Within r2SCAN+SOC, AgRu2Al3In intermetallic [#38] ((001) biaxial strain, ε = +1.2%) is found to have a computed VBM–CBM gap of 0.0 eV.
Within HSE06+D3(BJ), BaAsTe2F [#12] (in the BaSbTe2F lattice) is found to have a computed VBM–CBM gap of 0.5 eV.
Zr2MnCu intermetallic [#71] ((001) biaxial strain, ε = -3%) was studied in optB88-vdW, where its computed VBM–CBM gap equals 0.0 eV.
TeSe [#1] (under uniaxial strain of +1% in the [100] direction, other dimensions fixed) was studied in PBEsol+D3(BJ), where its computed VBM–CBM gap equals 0.7 eV. In experiments on unstrained Se0.5Te0.5 (alloy, P3121), the optical gap is 0.75 eV (approximate, nominal composition, optical absorption).
Within HSE06, Al3N2As [#119] ((001) biaxial strain, ε = -0.75%) is found to have a computed VBM–CBM gap of 0.0 eV.
AlGeTaO6 [P42nm] was studied in GGA-PBEsol, where its computed VBM–CBM gap equals 2.0 eV.
europium tantalum selenide (EuTaSe4) [#15] was studied in GGA-PBEsol, where its computed VBM–CBM gap equals 0.0 eV.
Within r²SCAN, V2S5 [Pmmn] is found to have a computed VBM–CBM gap of 0.6 eV.
barium sodium bismuth telluride (BaNaBiTe3) [#11] was studied in r²SCAN, where its computed VBM–CBM gap equals 0.9 eV.
Within HSE06, BaSeF6 [#5] (in the BaSF6 lattice) is found to have a computed VBM–CBM gap of 6.1 eV.
Within GGA-PBEsol, titanium bismuth aluminum oxide (TiBi2AlO6) [#146] is found to have a computed VBM–CBM gap of 0.0 eV.
Within HSE06, HgLi2GeS2Se2 [#42] is found to have a computed VBM–CBM gap of 2.1 eV.
HfZr2TiTe8 [P2/m] (at 8 GPa) was studied in HSE06+D3(BJ), where its computed VBM–CBM gap equals 0.0 eV.
B2PAs [R3m] (+2.4% biaxial strain in the (10-10) plane, other dimensions held) was studied in GW (G0W0 from PBEsol), where its computed VBM–CBM gap equals 1.5 eV.
Within HSE06, indium bismuth sulfide (In4BiS3) [#139] is found to have a computed VBM–CBM gap of 0.0 eV.
Within HSEsol, TiCrP [P-62m] (+0.8% biaxial strain in the (0001) plane) is found to have a computed VBM–CBM gap of 0.0 eV.
SrSc2HfO6 [R-3] was studied in evGW0@PBEsol, where its computed VBM–CBM gap equals 7.0 eV.
ordered Mg0.25Cd0.25Hg0.5Se [#25] was studied in TM, where its computed VBM–CBM gap equals 0.4 eV.
orthorhombic molybdenum trioxide ((010) biaxial strain, ε = +0.8%) was studied in r2SCAN+rVV10, where its computed VBM–CBM gap equals 2.4 eV. As measured, unstrained MoO3 (orthorhombic layered, Pnma) has a band gap of 3.0 eV.
calcium scandium silver sulfide (Ca2ScAgS4) [#10] (under uniaxial strain of +2.4% in the [100] direction, other dimensions fixed) was studied in HSE06, where its computed VBM–CBM gap equals 1.6 eV.
Within HSE06, titanium platinum indium antimonide (Ti2Pt2InSb) [#122] ((001) biaxial strain, ε = +1.2%) is found to have a computed VBM–CBM gap of 1.2 eV.
MgAgAs-type PtTiGe (uniaxial strain ε = -0.75% along [110]) was studied in DD-RSH-CAM, where its computed VBM–CBM gap equals 1.4 eV.
Within HSE06, barium yttrium silver selenide (BaYAgSe3) [#63] is found to have a computed VBM–CBM gap of 2.1 eV.
C2H6Hg [#14] (+1.12% shear deformation between [001] and [010]) was studied in HSE06+D3, where its computed VBM–CBM gap equals 5.2 eV.